Sn2Cu3Rh3 in R-3m, no. 166
functional: GGA-PBE
mean atomic volume: 15.3 Å3/atom

cubic SrTiO3 in Pm-3m, +1% uniaxial strain along [001]
functional: vdW-DF
mean atomic volume: 12.6 Å3/atom
lab value: unstrained SrTiO3 (Pm-3m): volume 11.91 Å³/atom (diffraction)